Computed values

Crystal  Space group  System  Functional  V/N [Å³/atom]  experiment
ruthenium aluminum oxide (RuAlO3)  R-3  -  DFT (PBEsol)  9.6  -
ordered Cd0.8Hg0.2O  I4/m  -  DFT (r2SCAN)  13.5  -
BeZnHg3Te5  Pm  -3% biaxial strain in the (001) plane  hybrid DFT (HSE06)  30.1  -
ZnAl3AsTe4  P1  -  DFT (r2SCAN)  29.1  -
Ag5PO4Te  P4/nmm  -  BEEF-vdW  17.5  -
aluminum arsenide  Cmcm  -  hybrid DFT (HSE06)  18.1  AlAs (F-43m): volume = 22.67 Å³/atom (diffraction)
Gd3Co6Ga2 intermetallic  Im-3m  -  PBE+U  16.2  -
MnBPb  P2_1/m  ↑↑ spin arrangement  AM05  15.3  -
Cr4CP3  C2  -  PET-MAD-S 1.6 (machine-learned potential)  11.2  -
Ge7S2SeTe4  R3m  -  DFT (PBEsol)  23.5  -
RuAl2  Pnma  -  r2SCAN+SOC  13.8  -
ordered Cs1.5K1.5H2F  C2  -  hybrid DFT (HSE06)  26.4  -